Simulation summary

ZrBaAs2O8 (C2/m)
functional: HSE06
volume per atom: 16.3 Å^3/atom

CdAgPdHf (F-43m)
functional: vdW-DF-cx
volume per atom: 17.6 Å^3/atom

VP (Cmcm)
functional: SevenNet-l3i5 (machine-learned potential)
remark: doubtful: it relaxed to a cell whose proportions differ from the given one's by over 8%
volume per atom: 13.3 Å^3/atom
experimental value: VP (P63/mmc): volume = 13.62 Å³/atom (diffraction)

Pt3CoSi8 (Pm-3m)
functional: r2SCAN+rVV10
volume per atom: 14.9 Å^3/atom

LN-type TiZnO3, uniaxially strained by -0.8% along [1-100]
functional: PET-MAD-S 1.6 (machine-learned potential)
volume per atom: 10.2 Å^3/atom

NbTaN2 (Pmma)
functional: r²SCAN
volume per atom: 10.6 Å^3/atom

Ru5TaSi4 (P4/mmm)
functional: r²SCAN
volume per atom: 13.0 Å^3/atom

Sr2Se3 (I41md), under 3 GPa
functional: BLYP
volume per atom: 28.4 Å^3/atom

InY3N (Pm-3m), ε_biax = +0.75% in the (001) plane
functional: PET-OMat-S (machine-learned potential)
volume per atom: 22.6 Å^3/atom

BaIr2As2 (I4/mmm)
functional: AM05
volume per atom: 20.9 Å^3/atom

GeO2 (Pna21)
functional: PET-MAD-S 1.6 (machine-learned potential)
volume per atom: 15.4 Å^3/atom
experimental value: GeO2 (P42/mnm): volume = 9.26 Å³/atom (diffraction)

Ga4P3As (R-3m)
functional: HSE06
volume per atom: 17.3 Å^3/atom

Ba2AgAuO4 (C2/m)
functional: PBEsol
volume per atom: 17.5 Å^3/atom

NbPt2 (Immm), +1.6% biaxial strain in the (001) plane
functional: HSE06
volume per atom: 15.9 Å^3/atom
experimental value: unstrained NbPt2 (Immm): volume = 15.60 Å³/atom (diffraction)

CuK5SbAs (R3m)
functional: r²SCAN
volume per atom: 33.3 Å^3/atom

Ga2In3As4Sb (R3m), under 3 GPa
functional: PET-OMAD-S (machine-learned potential)
volume per atom: 25.8 Å^3/atom